Task: estimate the HSE06 hybrid DFT result for Al5P2Sb3 (C2).
Answer: calculated band gap 1.73 eV

Task: estimate the HSE06 hybrid DFT result for Mg2B3 (C2/m) (remark: doubtful: it relaxed to a cell whose proportions differ from the given one's by over 8%).
Answer: calculated band gap 0.00 eV

Task: estimate the DFT (PBEsol) result for MgScPt (P21/m).
Answer: calculated band gap 0.00 eV

Q: What does HISS give for SnPb3STe2Se (Pm)?
A: The calculated band gap is 0.47 eV.

Task: estimate the HISS+SOC result for TaRuIrRh (Pmmm) (in the TaRuIrCo lattice).
Answer: calculated band gap 0.00 eV

Q: What does HSE06 hybrid DFT give for AgSc4Zr (P4/mmm) (in the MgSc4Zr lattice)?
A: The calculated band gap is 0.00 eV.

Q: What does HSEsol+SOC give for Nb4GaSi (I422)?
A: The calculated band gap is 0.00 eV.

Q: What does HSE06 hybrid DFT give for Na4Br3I (I-42m)?
A: The calculated band gap is 4.90 eV.

Task: estimate the DFT-LDA result for Sr2Pb2Ge2Sb3As (Cm) (remark: doubtful: the gap is so narrow that the bands may be crossed or inverted).
Answer: calculated band gap 0.09 eV

Q: What does WC give for K2TiTeO6 (Fm-3m)?
A: The calculated band gap is 1.24 eV.

Task: estimate the DFT (PBEsol) result for In5NP2As2 (R3m) (at 1 GPa).
Answer: calculated band gap 0.00 eV

Task: estimate the DD-r2SCANH result for Mg3CdTe4 (P-43m) (-0.5% uniaxial strain along [111]).
Answer: calculated band gap 3.17 eV
As measured, Mg3CdTe4 (alloy, F-43m) has a band gap of 2.8 eV (film).

Q: What does r2SCAN meta-GGA give for AgMg2AlS4 (I-42m)?
A: The calculated band gap is 2.95 eV.

Task: estimate the HISS result for BeCu2SnTe4 (I-4) (under uniaxial strain of -1.6% in the [100] direction).
Answer: calculated band gap 1.20 eV

Q: What does LDA (VWN) give for Mn2NiGe (P4/mmm)?
A: The calculated band gap is 0.00 eV.

Q: What does r2SCAN meta-GGA give for CsRb3TeHI (Imm2) (+4.5% shear strain between [100] and [010])?
A: The calculated band gap is 2.54 eV.